In the lab, Br2Co (P-3m1) shows a band gap of 3.0 eV (film, 1 layer, scanning tunnelling spectroscopy).
Q: What does PBE0 give for Br2Co (No. 164) (using the Hubbard-U-corrected r2SCAN-rVV10 structure)?
A: The calculated smallest direct band-gap energy E_g,dir is 4.29 eV.